Crystal & Space group & Case & expt. & Functional & Remark & Result \\
\hline
CaTiSiO$_{5}$ & C2/c & - & bulk modulus 131.4 GPa (titanite A2/a, isothermal, high-pressure A2/a phase, fit to data above 3.6 GPa, K' fixed at 4, high-pressure X-ray diffraction) & LDA, Reuss's bound, as under hydrostatic pressure & - & incompressibility 133 GPa \\
zinc-blende ZnS & F-43m & - & highest zone-centre phonon 277 cm⁻¹ (Raman scattering at room temperature) & r²SCANh & without LO-TO splitting & ω$_{max}$(Γ) 275 1/cm \\
Ba$_{2}$B$_{6}$O$_{9}$(OH)$_{4}$ & P2$_{1}$ & single point on the r2SCAN geometry & - & G0W0 from r²SCAN, plus r²SCAN's shift by spin-orbit coupling & - & calculated E$_{g}$^dir 8.69 eV \\
gray As & R-3m & - & volume 21.52 Å³/atom (299 K, diffraction) & r²SCAN+D3 & - & cell volume per atom 21.7 Å³ per atom \\